{"compound": "B5 Ga1 N4 P2", "space_group": "#38", "system": "1.5 GPa", "method": "MACE-MPA-0+D3(BJ) (machine-learned potential)", "remark": "doubtful: it relaxed to a cell whose proportions differ from the given one's by over 8%", "mean atomic volume [Å^3/atom]": 11.3}
{"compound": "HfTiZr2O8", "space_group": "I-42m", "system": "-0.75% biaxial strain in the (110) plane", "method": "PBE", "mean atomic volume [Å^3/atom]": 11.2}
{"compound": "Mg3PAs", "space_group": "Pmm2", "system": "+3% biaxial strain in the (001) plane", "method": "PBE+D3", "mean atomic volume [Å^3/atom]": 23.9}
{"compound": "Al1 Co2 Pt1", "space_group": "#47", "method": "EAM (force field)", "mean atomic volume [Å^3/atom]": 13.2}
{"compound": "zincblende ZnS", "system": "-0.5% strain applied along the [110] axis", "method": "PBE+D3(BJ)", "mean atomic volume [Å^3/atom]": 19.4, "observed": "unstrained ZnS (F-43m): volume 19.09 Å³/atom (diffraction)"}
{"compound": "Cu3 In2 Ni3 Sb2", "space_group": "#25", "method": "PET-MAD-S 1.6 (machine-learned potential)", "mean atomic volume [Å^3/atom]": 16.2}
{"compound": "Ag3 In1 O2", "space_group": "#67", "method": "PBEsol", "mean atomic volume [Å^3/atom]": 18.0}
{"compound": "Ba2 O6 Sn1 Ti1", "space_group": "#123", "method": "PBE", "mean atomic volume [Å^3/atom]": 13.9}
{"compound": "Nb1 O6 Sr2 Ti1", "space_group": "#123", "system": "-1% biaxial strain parallel to (001)", "method": "PBE", "mean atomic volume [Å^3/atom]": 12.7}
{"compound": "merenskyite (PdTe₂)", "method": "LDA", "mean atomic volume [Å^3/atom]": 23.5, "observed": "volume 23.90 Å³/atom (113 K, diffraction)"}
{"compound": "Ga4 S1 Se7 Tl4", "space_group": "#6", "system": "+2% biaxial strain parallel to (001)", "method": "vdW-DF-C09", "mean atomic volume [Å^3/atom]": 28.1}
{"compound": "H2 O4 Te1", "space_group": "#19", "system": "-1.5% biaxial strain parallel to (001)", "method": "rev-vdW-DF2", "mean atomic volume [Å^3/atom]": 11.2}